First-principles data

When Nb₂S₃Se₃Sn [P3m1] is calculated with DFT-LDA (remark: doubtful: it includes the strain energy of another functional's geometry), the energy of formation is -0.8 eV/atom.

We ran SevenNet-0 (machine-learned potential) on B₂Ga₂NSr [I4/mmm] and found that its energy of formation is -0.4 eV/atom.

When Cu₅Mg [P6̄2m] is calculated with TM, the energy of formation is 0.0 eV/atom.

When Cs2LiInI4 [P2/m] is calculated with r²SCAN, the energy of formation is -1.4 eV/atom.

We ran GGA-PBEsol on AgP₂Pt₅Y₂ [I4mm] and found that its energy of formation is -0.9 eV/atom.

We ran WC on CuO₂Rb [Cmcm] and found that its energy of formation is -1.0 eV/atom.

We ran MACE-MPA-0 (machine-learned potential) on BaCa₂MgO [P4/mmm] and found that its energy of formation is -1.1 eV/atom.

We ran GGA-PBEsol on Au₂TiZn [Fm3̄m] and found that its energy of formation is -0.4 eV/atom.

When InS3 [P1] is calculated with rSCAN (remark: doubtful: it includes the strain energy of another functional's geometry), the energy of formation is -0.4 eV/atom.

We ran r²SCAN on AgSn₂ [Pnnm] and found that its energy of formation is 0.2 eV/atom.

When Ca₂HfP₄Zr [P2/m] is calculated with HSE, the energy of formation is -1.4 eV/atom.

We ran HSE on Hf2Pt3 [I4/mmm] and found that its energy of formation is -1.3 eV/atom.

We ran r²SCAN on BeS₄Zn₃ [R3m] and found that its energy of formation is -1.0 eV/atom.

We ran r²SCAN on Au₂ErGa₂Sr [P3̄m1] and found that its energy of formation is -0.8 eV/atom.

We ran HSE on Al₂FeNi [P4/mmm] and found that its energy of formation is -0.3 eV/atom. Measurements on AlFe0.5Ni0.5 (alloy, Pm-3m) find a formation enthalpy of -89 kJ/mol (high-temperature direct synthesis calorimetry).

When Ag₂MoTa₄W [Amm2] is calculated with PET-OMAD-S (machine-learned potential), the energy of formation is 0.2 eV/atom.